According to r2SCAN+D3(BJ), La3ScH4I8 (space group #44) has an average volume per atom of 28.5 Å3/atom.
At the PET-OMat-S+D3(BJ) (machine-learned potential) level, ZnSe (space group #136) shows an average volume per atom of 23.9 Å3/atom. Measurements on ZnSe (F-43m) find a volume of 22.76 Å³/atom (diffraction).
According to EAM (force field), Mo4Pd7Pt (space group #5) has an average volume per atom of 15.7 Å3/atom.
At the r2SCAN level, BaSrSb2H2 (space group #1) shows an average volume per atom of 27.7 Å3/atom.